DFT results

Within HSE06, BeZn3Se4 (P-43m) (uniaxially strained by -3% along [001]) is found to have an atomic volume of 21.3 Å³/atom.
Within PET-OMAD-S (machine-learned potential), ZrAl3-type Pd3In (I4/mmm) is found to have an atomic volume of 15.6 Å³/atom.
Ta2AlC MAX phase (P6_3/mmc) was studied in N12, where its atomic volume equals 14.0 Å³/atom.
HfB12 (Fm-3m) was studied in r²SCAN, where its atomic volume equals 7.7 Å³/atom.
Within rev-vdW-DF2, LiO2Cl (P4_2/ncm) is found to have an atomic volume of 14.0 Å³/atom. Experimentally, it has a volume of 14.35 Å³/atom (293 K, diffraction).
Si5Ge6C (P3m1) was studied in SOGGA, where its atomic volume equals 19.6 Å³/atom.
Within PBEsol, Ag2InGaO4 (P-3m1) is found to have an atomic volume of 13.3 Å³/atom.
Within r²SCAN, Sn3Si3N8 (C2) is found to have an atomic volume of 12.1 Å³/atom.